Simulation summary

r²SCAN predicts that Li₇Sn (P-1) (on the lattice of Li7Al) has a N(E) within ~0.2 eV of E_F of 0.293 states/eV per atom, a G_H of 9.97 GPa, an aggregate Young's modulus Y (VRH) of 25.94 GPa, a Poisson's ratio (Voigt–Reuss–Hill average) of 0.301, a longitudinal sound velocity v_l (polycrystalline) of 4.326 km s⁻¹ and a transverse wave speed c_T in a polycrystalline solid of 2.310 km s⁻¹. vdW-DF gives La₃Li₂Sn₂ (Immm) (on the lattice of La3Zn2Sn2) a N(E) within ~0.2 eV of E_F of 1.055 states/eV per atom. PBEsol predicts that Rb₂GeBr₃Cl₂I (Cm) (Cm order with 50% unlike pairs) has a median optical transition energy E_med of 6.738 eV and a relative energy vs. the Cm ordering with 60% heteroatomic pairs of 0.446 meV atom⁻¹. r2SCAN+D3(BJ) predicts that C₁₃H₆Cl₂N₃O₂ (P2₁/c) has a mean atomic volume of 11.8 Å³/atom. Experiment gives C13H6Cl2N3O2 (P21/c) a volume of 12.42 Å³/atom (293 K, diffraction). SevenNet-0 (machine-learned potential) gives In₈As₇Sb (P-4m2) (+2.4% biaxial strain in the (001) plane) an E_strained − E_unstrained of 5.569 meV atom⁻¹ and a half-trace of the in-plane stress tensor (compression negative) of 1.207 GPa. evGW0@r2SCAN gives ScNbO₄ (P-4m2) a theoretical direct band gap of 3.509 eV. Experimentally, ScNbO4 (monoclinic wolframite-type, P2/c) has a band gap of 4.8 eV (powder, UV-vis diffuse reflectance). r²SCAN predicts that TaW₇ (Immm) has a theoretical band gap of 0.00 eV. HSE06 gives CsPF₄ (C2) a mean atomic volume of 21.8 Å³/atom. HSE06 gives La₃YAl₂O₉ (P3m1) a mean atomic volume of 13.5 Å³/atom. PET-OMAD-S (machine-learned potential) predicts that AgSn2InTe4 (Imma) (Imma order with 46% unlike pairs) has a mean atomic volume of 28.3 Å³/atom. PBEsol gives Ti₃HfCN₃ (P4/mmm) (+1.5% uniaxial strain along [110]) a N(E) within ~0.2 eV of E_F of 0.378 states/eV per atom, an E_strained − E_unstrained of 3.317 meV atom⁻¹ and a uniaxial normal stress (compression negative) of 6.773 GPa. HSEsol gives Sc₆MgZnO₂ (Fm-3m) (+0.8% biaxial strain in the (110) plane) a mean atomic volume of 17.0 Å³/atom. PBEsol+DMFT gives YMn3Ga9 (C2/m) (on the lattice of YMn3Al9) a long-time d-shell moment in the paramagnet (maximum over sites) of 1.353 μ_B, a maximum instantaneous local moment of a d shell of 2.341 μ_B and a quasiparticle mass enhancement of 2.273. HSE06 gives Ca₂ZnSeO₆ (R-3) a theoretical direct band gap of 3.460 eV. r²SCAN gives Ti₂NbMn₃ (P4/mmm) (-2.25% uniaxial strain along [001], other dimensions held) (remark: doubtful: the k-mesh, or the interpolation on it, may be too coarse) a N(E) within ~0.2 eV of E_F of 0.894 states/eV per atom. r²SCAN predicts that In₄MnPd₅ (P4/mmm) (remark: not the ground state) has a mean atomic volume of 17.0 Å³/atom.